Calculated properties

Task: estimate the HSE06 result for orthorhombic Cd2SnO4.
Answer: calculated lowest direct bandgap 2.14 eV and calculated band-gap energy (incl. SOC) 2.09 eV

Task: estimate the HSE06 result for monoclinic ScOF.
Answer: calculated lowest direct bandgap 6.53 eV

Q: What does HSE06 give for alpha-TeO2 [P41212]?
A: The calculated lowest direct bandgap is 4.26 eV.
Experiment gives it a smallest direct gap of 3.79 eV (alpha-TeO2 (paratellurite), powder, diffuse reflectance spectroscopy).

Q: What does HSE06 give for NaH5P2O6 [Cc]?
A: The calculated lowest direct bandgap is 8.10 eV.